Compound  Space group  Method  Volume [Å^3/atom]  measured
Sn4P3  R-3m  r2SCAN+rVV10  22.9  -
HfSeS  P21/m  r2SCAN  25.3  -
TlSe-type In0.5Ga0.5Se  -  r2SCAN+rVV10  25.3  -
HgIBr  Cc  r2SCAN+rVV10  36.4  -
Ni3Na2S4  Fmmm  r2SCAN  18.1  -
HfTe  P-6m2  r2SCAN+rVV10  23.2  -
IrCaSb  F-43m  PBEsol  22.7  -
Pb5In2Zr2C  R-3m  r2SCAN  25.0  -
tetradymite-type Sb2Te2Se  R-3m  r2SCAN+rVV10  31.1  volume = 30.32 Å³/atom (302 K, diffraction)
Zn3Ca  P63/mmc  PBE  20.3  -
RuCeAsN  P4/nmm  r2SCAN  17.1  -
PdKH4  P4/mmm  r2SCAN  11.0  -
Ag2PtCl6  P-31m  r2SCAN+rVV10  21.8  -
ZnFe4B4  P-4m2  r2SCAN  8.7  -
KIO3  P-421c  r2SCAN  17.9  KIO3 (P1): volume = 17.78 Å³/atom (diffraction)
ZnSe2S  Ama2  r2SCAN  25.9  -
AuAg3Se2  Cmme  HSE06  27.8  AuAg3Se2 (I4132): volume = 20.52 Å³/atom (diffraction)
TiCu2Li2S4  I-42m  HSE06  19.2  -
PdCs3C2  P6322  r2SCAN  38.3  -
BaB2C6  Fmm2  r2SCAN  13.4  -
NbZr2Li2N4  R-3m  PBEsol  10.4  -
ThSe2Cl2  P-1  r2SCAN+rVV10  30.2  -
Be4IBrF6  Cm  PBE  18.7  -
BaC6  R-3m  r2SCAN  12.2  -